Crystal & Space group & Theory & Remark & Volume [Å³/atom] & observed \\
\hline
Sc2CoSi2 & #127 & r2SCAN+rVV10 & - & 16 & - \\
MnFe5 & #1 & HSE06 & - & 10 & - \\
TcPtO4 & #14 & PBEsol & - & 11 & - \\
Hf2S3Se & #164 & r2SCAN+D3(BJ) & - & 23 & - \\
Na6CrFeSi2C2O14 & #6 & HISS & not the ground state & 11 & - \\
Y3Pd3Ag2 & #193 & r2SCAN & - & 22 & - \\
LaPtAuGa2 & #129 & PET-OMAD-S (machine-learned potential) & - & 20 & - \\
AuAg3 & #63 & r2SCAN & - & 17 & - \\
NiAs-type MgTe & #194 & MACE-MPA-0 (machine-learned potential) & - & 27 & MgTe (P63mc): volume 33.00 Å³/atom (diffraction) \\
Ga4Se3S2 & C2/m & r2SCAN & - & 20 & - \\
Fe2Rh6B & #225 & PET-OMat-S (machine-learned potential) & - & 13 & - \\
Cu2HgSnTe4 & #42 & PBEsol & - & 29 & - \\
Ba8N4BrClI2 & #10 & HSE06 & - & 30 & - \\
BaSr2CaZr2Ti2O12 & #160 & PBEsol & - & 13 & - \\
CuBC4N4 & P-43m & PBEsol & - & 16 & - \\
SnSi3Se8 & #5 & BEEF-vdW & - & 29 & - \\
Y4PtZn2Al & #166 & r2SCAN & - & 22 & - \\
Hf6CN5 & C2/m & PBEsol & - & 12 & - \\
Ca4H3F5 & #6 & SevenNet-l3i5+D3(BJ) (machine-learned potential) & - & 12 & - \\
Ca4Pd3Cu & #25 & PBEsol & - & 23 & - \\
MgYCo2Cu2 & #44 & PBEsol & - & 14 & - \\
Lu3ScNb4Si4 & #107 & r2SCAN & - & 19 & - \\
MgTaIr2 & #123 & PBEsol & - & 15 & - \\
Mn3FeBC3 & Pm & MACE-MPA-0 (machine-learned potential) & - & 8 & - \\
IrBiSb & #14 & r2SCAN & - & 24 & - \\
TiTa5NiPt & #25 & vdW-DF3-opt1 & - & 16 & - \\
Fe2B & I4/mcm & PBEsol & - & 9 & volume 9.24 Å³/atom (diffraction) \\
WO3 & #11 & rev-vdW-DF2 & - & 13 & WO3 (P21/c): volume 13.24 Å³/atom (diffraction) \\
La2Pt3MnSi4 & P-4m2 & HSE06 & - & 18 & - \\
Sc3Sb2S & #164 & PBEsol & - & 22 & - \\
YScAlInN4 & #8 & SevenNet-0 (machine-learned potential) & - & 12 & - \\
Cu3AgZn2Si2S8 & #5 & r2SCAN & - & 19 & - \\